Q: What does vdW-DF3-opt2 give for TiRe2S4Se2 [P3m1, trigonal] (remark: doubtful: it includes the strain energy of another functional's geometry)?
A: The enthalpy of formation is -0.60 eV/atom.

Q: What does PBEsol give for H6FeO3F3 [R3m, rhombohedral] (remark: not the ground state)?
A: The harmonic mean of the directional hole effective masses is 3.374 m0, the highest spin magnetic moment among all atomic sites is 4.138 Bohr magnetons and the median optical excitation energy is 9.018 eV.

Q: What does GFN1-xTB (tight binding) give for 8H-SiC [P63mc] (-0.8% biaxial strain in the (11-20) plane)?
A: The atomic volume is 11.2 Å^3/atom.
Experimentally, unstrained SiC (8-layer polytype, P63mc) has a volume of 10.34 Å³/atom (diffraction).

Q: What does PBEsol give for Ga2Sb4P5As [P3m1, trigonal]?
A: The enthalpy of formation is 0.12 eV/atom.

Q: What does HSE06+D3 give for C14H8Hg2I4S6 [P-1, triclinic] (under biaxial strain of +1.5% in the (001) plane)?
A: The atomic volume is 19.3 Å^3/atom.
In the lab, unstrained C14H8Hg2I4S6 (P-1) shows a volume of 17.91 Å³/atom (100 K, diffraction).

Q: What does rev-vdW-DF2 give for calcium astatide [P-3m1, trigonal] (under biaxial strain of +1% in the (0001) plane)?
A: The CBM effective mass is 0.19 m0.

Task: estimate the r²SCAN+rVV10 result for Hf4ZrS8Te2 [P3m1, trigonal] (remark: without LO-TO splitting).
Answer: highest optical phonon frequency at Γ 329 cm⁻¹

Task: estimate the MACE-MPA-0 (machine-learned potential) result for Y3Ni2MnAl3 [P-62m, hexagonal] (under biaxial strain of -0.75% in the (0001) plane).
Answer: atomic volume 18.9 Å^3/atom

Q: What does r2SCAN give for Ga4PAsSb2 [Amm2] (at 1 GPa)?
A: The modulus of rigidity (Hill average) is 42.33 GPa, the Hill-averaged Young's modulus is 105.3 GPa, the Hill-averaged Poisson ratio is 0.244, the longitudinal sound velocity vl (polycrystalline) is 4.860 km/s and the aggregate shear-wave velocity VS is 2.829 km/s.

Task: estimate the r2SCAN result for TiAl3N4 [Pm-3m, cubic].
Answer: near-Fermi-level density of states (DOS, window half-width ≈ 0.2 eV) 0.168 states/eV per atom

Q: What does MACE-MPA-0 (machine-learned potential) give for Mn6RuPd [Pm-3] (remark: not the ground state)?
A: The longitudinal sound velocity vl (polycrystalline) is 4.130 km/s, the aggregate shear-wave velocity VS is 2.091 km/s and the θD from the mean sound velocity is 298.6 K.

Task: estimate the r2SCAN result for TiHf2VO8 [C222, orthorhombic] (under biaxial strain of -1% in the (100) plane).
Answer: atomic volume 12.5 Å^3/atom

Q: What does MACE-MPA-0+D3(BJ) (machine-learned potential) give for Mg3Nb2O8 [C2/m] (-3% uniaxial strain along [100])?
A: The E(ε) − E(0) is 4.803 meV/atom and the applied uniaxial stress (σ > 0 for tension) is -4.104 GPa.

Task: estimate the HSE06 result for In3N2P [Cmc21, orthorhombic].
Answer: volumetric mass density 6.109 g/cc, average nearest-neighbor distance ⟨dNN⟩ 2.232 Å, unit-cell edge length a 11.24 Å, lattice parameter b 6.454 Å, c-axis lattice parameter 6.048 Å and average distance from the In site to its first coordination shell 2.175 Å

Task: estimate the MACE-MPA-0 (machine-learned potential) result for Zn3CdSn2O6 [P4mm, tetragonal] (remark: doubtful: it includes the strain energy of another functional's geometry).
Answer: enthalpy of formation -1.14 eV/atom

Q: What does MACE-MPA-0 (machine-learned potential) give for Ni4In [Imma, orthorhombic]?
A: The atomic volume is 12.7 Å^3/atom.

Task: estimate the PBEsol result for LiO4Cl [P42/nmc, tetragonal] (remark: doubtful).
Answer: wavenumber of the lowest-lying optical phonon at the Brillouin zone centre (negative if imaginary) -60.18 cm⁻¹

Task: estimate the r2SCAN result for VCoGe [Pnma] (-2.4% biaxial strain in the (001) plane) (remark: doubtful).
Answer: E(ε) − E(0) 15.94 meV/atom

Q: What does PBEsol give for Sr2MgGeN [P21/m, monoclinic] (remark: doubtful)?
A: The near-Fermi-level density of states (DOS, window half-width ≈ 0.2 eV) is 0.525 states/eV per atom.

Q: What does HISS+SOC give for Al2B2P3As [P3m1, trigonal]?
A: The computed electronic band gap is 0.99 eV.

Task: estimate the PBEsol result for Ta5Fe [Cmmm] (no spin).
Answer: atomic volume 16.4 Å^3/atom

Task: estimate the PBEsol result for BiGaO2S [P4mm, tetragonal].
Answer: CBM effective mass 0.29 m0

Q: What does r2SCAN give for AlB4N3P2 [R3m, rhombohedral]?
A: The enthalpy of formation is -0.62 eV/atom.

Task: estimate the MACE-MPA-0 (machine-learned potential) result for ZrMoGaC [P3m1, trigonal].
Answer: enthalpy of formation -0.44 eV/atom

Task: estimate the WC result for CdMoF6 [R-3, rhombohedral] (under biaxial strain of -0.8% in the (0001) plane).
Answer: atomic volume 14.3 Å^3/atom

Task: estimate the r2SCAN result for tetragonal dimolybdenum boride [I4/mcm, tetragonal] (under biaxial strain of -0.5% in the (001) plane).
Answer: atomic volume 12.1 Å^3/atom
In experiments on unstrained Mo2B (I4/mcm), the volume is 12.15 Å³/atom (diffraction).

Q: What does MACE-MPA-0 (machine-learned potential) give for Y3Ni2Zn3 [P-62m]?
A: The atomic volume is 19.7 Å^3/atom.

Q: What does PBEsol give for MgLa2CoC [P4/mmm, tetragonal]?
A: The enthalpy of formation is -0.11 eV/atom.

Q: What does LDA give for 2H-niobium diselenide (uniaxial strain ∥ [11-20]: +2%)?
A: The near-Fermi-level density of states (DOS, window half-width ≈ 0.2 eV) is 0.937 states/eV per atom, the E(ε) − E(0) is 3.056 meV/atom and the applied uniaxial stress (σ > 0 for tension) is 2.356 GPa.

Task: estimate the PBEsol result for Ga3Al3As2Sb4 [P3m1, trigonal].
Answer: atomic volume 27.0 Å^3/atom

Task: estimate the HSE06 result for silica [P6322, hexagonal].
Answer: atomic volume 15.9 Å^3/atom
In experiments on SiO2 (P3221), the volume is 12.56 Å³/atom (diffraction).

Q: What does HSE06 give for manganese(II) oxide [Cm, monoclinic] (under 4 GPa)?
A: The net spin moment is 0.00 Bohr magnetons per atom.